Computed values

1. GeO2 (space group Pnma), (100) surface, 4.8 Å film: revTPSS calculated band gap 3.0 eV [experiment: bulk GeO2 (rutile, P42/mnm): band gap 4.68 eV (10 K, optical absorption)]